TiPdSi₂ (Pmc2₁, No. 26), +3% biaxial strain in the (001) plane by PET-OMat-S (machine-learned potential) => V/N 15.2 Å^3/atom
AuInCl₄ (R3̄m, No. 166) by PBE+D3(BJ) => V/N 24.4 Å^3/atom
MnSi (P6₃/mmc, No. 194) by MACE-MPA-0 (machine-learned potential) => V/N 16.7 Å^3/atom; vs experimental value: MnSi (P213): volume 11.82 Å³/atom (diffraction)
moncheite (PtTe₂) by PBE+D3(BJ) => V/N 24.1 Å^3/atom; vs experimental value: volume 24.43 Å³/atom (diffraction)
ZrNiSi₄ (R3̄m, No. 166) by MACE-MPA-0 (machine-learned potential) => V/N 15.8 Å^3/atom
K2TiMoS6 (P4/mmm), at 6 GPa by LDA => V/N 19.3 Å^3/atom
SiGe (Imm2, No. 44) by GFN1-xTB (tight binding) => V/N 24.3 Å^3/atom
ZnSe (P4/nmm, No. 129) by LDA (remark: doubtful: it relaxed to a cell whose proportions differ from the given one's by over 8%) => V/N 19.5 Å^3/atom; vs experimental value: ZnSe (F-43m): volume 22.76 Å³/atom (diffraction)